Simulation summary

GGA-PBEsol predicts that the (100) facet of PdNiSi$_2$ (palladium nickel silicide) (space group Pmn2$_1$, orthorhombic) (6.8-Å-thick slab) has a work function of 4.71 eV.
HSE predicts that the (0001) surface of trigonal Te (space group P3121) (8.0 Å film) has a work function of 5.16 eV. In experiments on Te (P3121), the work function is 4.7 eV (contact potential).
DFT-LDA gives a 2D form of 4H-niobium diselenide (layer count 2) a work function of 5.75 eV. When NbSe2 (P63/mmc) is measured, the work function is 5.9 eV.
DFT-LDA predicts that the (010) facet of CGeSi (space group C2/m, monoclinic) (6.9-Å-thick slab) has a work function of 4.61 eV.
r²SCAN predicts that the (11$\bar{2}$0) facet of MnSb (manganese antimonide) (space group P6$_3$/mmc, hexagonal) (6.0-Å-thick slab) has a work function of 4.41 eV.
r²SCAN+D3(BJ) predicts that a 2D form of Td-tantalum iridium telluride (1L nanosheet) has a work function of 4.51 eV.
GGA-PBEsol gives the (0001) facet of Pd-Zn compound Pd$_3$Zn (space group P6$_3$/mmc, hexagonal) (4.5-Å-thick slab) a work function of 5.05 eV.
r²SCAN predicts that the (11$\bar{2}$0) facet of C$_2$MoSi (space group P3m1, trigonal) (7.8-Å-thick slab) has a work function of 4.58 eV.